monoclinic AlGa2B2As5 (Cm) / DFT (LDA) / volume 18.3 Å³ per atom
trigonal Se (P3121) / PBEsol+D3(BJ) (remark: doubtful: it relaxed to a cell whose proportions differ from the given one's by over 8%) / volume 22.2 Å³ per atom [observed: volume 26.10 Å³/atom (diffraction)]
cubic AlZr3C (Pm-3m) / MS2 / volume 18.3 Å³ per atom
Ti3MoIr2 (Cmmm), +1% biaxial strain in the (001) plane / DFT-PBEsol / volume 14.8 Å³ per atom
Rb6Cl2I3Br (C2) / DFT-PBEsol / volume 42.5 Å³ per atom
Li2AuBr (Fm-3m) / vdW-DF-cx / volume 18.8 Å³ per atom
Pb3Sn2S5 (Immm) / AM05 / volume 25.1 Å³ per atom
hexagonal InMg2N (P63/mmc) / PET-MAD-S 1.6 (machine-learned potential) / volume 16.7 Å³ per atom
Al4CS2O2 (Cmc21) / MACE-MPA-0+D3(BJ) (machine-learned potential) / volume 15.9 Å³ per atom
InTlSe2 (R3m) / DFT-PBEsol / volume 25.8 Å³ per atom [observed: InTlSe2 (I4/mcm): volume 27.90 Å³/atom (diffraction)]
tetragonal AlIrO4 (I41md) / DFT (LDA) / volume 9.5 Å³ per atom
tetragonal Rh2LaSrN2 (P-4m2) / DFT-PBEsol / volume 17.8 Å³ per atom
monoclinic ordered Cd0.4Hg0.4Zn0.2Se (Cm) / DFT-PBEsol / volume 27.1 Å³ per atom
rhombohedral ordered Ga0.4Al0.6P (R3m), pressure: 4 GPa / DFT (LDA) / volume 19.1 Å³ per atom
tetragonal Au6PdCd (I4/mmm) / PET-OMat-S (machine-learned potential) / volume 17.8 Å³ per atom
CdZnSeTe (R3m) / DFT-PBEsol / volume 28.1 Å³ per atom
rhombohedral ZnAuPtSr (R3m) / DFT-PBEsol / volume 22.0 Å³ per atom
orthorhombic CsTe (Pbam) / DFT (LDA) / volume 40.0 Å³ per atom
Rb2MgI2Cl2 (I4/mmm) / MACE-MPA-0 (machine-learned potential) / volume 41.8 Å³ per atom
Mo2RuNi (Pmm2) / DFT-HSE06 / volume 13.6 Å³ per atom
trigonal Ga2Al2AsBi3 (P3m1) / DFT-r2SCAN / volume 29.8 Å³ per atom
orthorhombic Cu2Si (Immm) / DFT-PBEsol / volume 11.9 Å³ per atom
monoclinic Ga3In3Sb2P4 (Cm), -0.8% (001) biaxial strain / DFT-PBEsol / volume 25.0 Å³ per atom
Y2O2Se (I4/mmm) / MACE-MPA-0 (machine-learned potential) / volume 17.9 Å³ per atom